## V3Rh2Pt (P4/mmm)
MACE-MPA-0 (machine-learned potential) results
lowest optical phonon frequency at Γ (imaginary shown as negative): 71.57 cm^-1

## Nb8In (I4/mmm)
HSE06 results
lowest optical phonon frequency at Γ (imaginary shown as negative): 89.69 cm^-1

## Hf4MoN3 (P6_3/mmc)
MACE-MPA-0 (machine-learned potential) results
lowest optical phonon frequency at Γ (imaginary shown as negative): 26.54 cm^-1

## TiNi2Zn (P4/mmm)
LDA results
lowest optical phonon frequency at Γ (imaginary shown as negative): 171.0 cm^-1

## W2CoNiSi2 (R-3m)
PET-OMat-S (machine-learned potential) results
lowest optical phonon frequency at Γ (imaginary shown as negative): 121.4 cm^-1

## Hg5CdS3Se3 (P3m1)
PET-OMat-S (machine-learned potential) results
lowest optical phonon frequency at Γ (imaginary shown as negative): 17.49 cm^-1

## HgPbF6 (P-3)
SevenNet-0 (machine-learned potential) results
lowest optical phonon frequency at Γ (imaginary shown as negative): 29.52 cm^-1

## Na4CaBi2 (R-3m)
PET-MAD-S 1.6 (machine-learned potential) results
lowest optical phonon frequency at Γ (imaginary shown as negative): 47.74 cm^-1

## C4H8N10S8 (P-1)
HSE06+D3(BJ) results
lowest optical phonon frequency at Γ (imaginary shown as negative): 42.07 cm^-1

## Ni7GeAs2 (I4/mmm)
MACE-MPA-0 (machine-learned potential) results
lowest optical phonon frequency at Γ (imaginary shown as negative): 98.63 cm^-1

## C6H2F4O2 (P2_1/c), +2% biaxial strain in the (010) plane
PET-MAD-S 1.6+D3(BJ) (machine-learned potential) results
lowest optical phonon frequency at Γ (imaginary shown as negative): 40.48 cm^-1

## La5YSb6 (C2/m)
PET-MAD-S 1.6 (machine-learned potential) results
lowest optical phonon frequency at Γ (imaginary shown as negative): 61.22 cm^-1

## RuAu4Cu3 (Pmmm)
PET-OMat-S (machine-learned potential) results
lowest optical phonon frequency at Γ (imaginary shown as negative): -33.12 cm^-1

## Au4Hf2Se5S (Pm)
PET-OMat-S (machine-learned potential) results
lowest optical phonon frequency at Γ (imaginary shown as negative): 11.00 cm^-1

## Sr2BiNbO6 (C2/m)
MACE-MPA-0 (machine-learned potential) results
lowest optical phonon frequency at Γ (imaginary shown as negative): -51.13 cm^-1

## PbSb2O6 (P-31m), at 7.5 GPa
PBEsol results
lowest optical phonon frequency at Γ (imaginary shown as negative): 89.93 cm^-1
average high-frequency dielectric constant: 4.654
long-wavelength index of refraction (isotropic average): 2.157
double refraction (n_e − n_o): -0.053
experimental value: PbSb2O6 (P-31m) at ambient pressure: refractive index 2.092 (at 589 nm, in the basal plane, immersion in Cargille liquids)

## CaAgPb2 (P4/nmm)
HSE06 results
lowest optical phonon frequency at Γ (imaginary shown as negative): 16.33 cm^-1

## Nb2MoPt (P4/mmm)
MACE-MPA-0 (machine-learned potential) results
lowest optical phonon frequency at Γ (imaginary shown as negative): 68.64 cm^-1

## Ti2Mo2C3 (R-3m)
PET-OMat-S (machine-learned potential) results
lowest optical phonon frequency at Γ (imaginary shown as negative): 40.92 cm^-1

## YInCu2O2Se2 (P4mm)
MACE-MPA-0 (machine-learned potential) results
lowest optical phonon frequency at Γ (imaginary shown as negative): -36.11 cm^-1

## KGaPbS4 (I-4)
PBEsol results
lowest optical phonon frequency at Γ (imaginary shown as negative): 60.98 cm^-1

## Cd5Hg2STe6 (Cm)
Stillinger-Weber (force field) results
lowest optical phonon frequency at Γ (imaginary shown as negative): 37.75 cm^-1

## TaNbFe (Fmmm)
PBEsol results
lowest optical phonon frequency at Γ (imaginary shown as negative): 90.86 cm^-1

## ZrPdAuPb (F-43m)
PET-OMat-S (machine-learned potential) results
lowest optical phonon frequency at Γ (imaginary shown as negative): 78.24 cm^-1

## VW2Se6 (P-31m)
rVV10 results
lowest optical phonon frequency at Γ (imaginary shown as negative): -104.6 cm^-1

## YV2Ru3 (P4/mmm)
MACE-MPA-0 (machine-learned potential) results
lowest optical phonon frequency at Γ (imaginary shown as negative): 72.64 cm^-1

## C6H22Br4N2Sn (P-1), at 3 GPa
rVV10 results
lowest optical phonon frequency at Γ (imaginary shown as negative): 42.58 cm^-1

## C15 CaPt2 (Fd-3m), on the lattice of CaRh2
r2SCAN results
lowest optical phonon frequency at Γ (imaginary shown as negative): 70.09 cm^-1

## Pt3AgSi6 (R-3m)
MACE-MPA-0 (machine-learned potential) results
lowest optical phonon frequency at Γ (imaginary shown as negative): -29.07 cm^-1

## beta-InSe (P63/mmc)
optPBE-vdW results
lowest optical phonon frequency at Γ (imaginary shown as negative): 15.94 cm^-1

## RbCu4Bi3 (P4/mmm)
SevenNet-l3i5 (machine-learned potential) results
lowest optical phonon frequency at Γ (imaginary shown as negative): 27.48 cm^-1

## CuAg (P21/m)
MACE-MPA-0 (machine-learned potential) results
remark: doubtful
lowest optical phonon frequency at Γ (imaginary shown as negative): 72.29 cm^-1